[r²SCAN] MgSnSi2O6 (C2/c): volume = 11.7 A^3/atom
[MACE-MPA-0 (machine-learned potential)] delafossite LaCuO2: volume = 18.4 A^3/atom [expt.: volume = 18.10 Å³/atom (diffraction)]